NaPt3Al (P6/mmm) by DFT (PBE) (remark: doubtful) → density of states within about 0.2 eV of the Fermi level 0.330 states/eV per atom
Si2GeO6 (C2) by DFT (PBE) → energy of formation -2.4 eV per atom
CoCu2 (P-3m1) by TPSS → theoretical band gap 0.0 eV
lead metastannate (R32) by GLLB-SC → theoretical smallest direct gap 2.928 eV [measured: PbSnO3 (Fd-3m): band gap = 2.8 eV (powder, UV-vis diffuse reflectance)]
Sn5S2Se3 (R-3m) by DFT (PBE) → density 5.577 g/cm³, mean distance to the nearest neighbour 2.971 Å, lattice constant a 4.225 Å, lattice constant c 51.70 Å, mean distance from the Sn site to its 6 nearest neighbours 2.987 Å
Ba2PbSnO6 (P4/mmm) by rSCAN (remark: doubtful: it includes the strain energy of another functional's geometry) → energy of formation -2.2 eV per atom
B1 hafnium nitride, ε_biax = +2.25% in the (001) plane by MACE-MPA-0 (machine-learned potential) → energy relative to the unstrained cell 18.59 meV/atom, mean in-plane stress, positive in tension 10.78 GPa
zinc-blende GeC (F-43m), +3.6% uniaxial strain along [111] by PBE+D3(BJ) (remark: without LO-TO splitting) → top optical phonon 652 cm⁻¹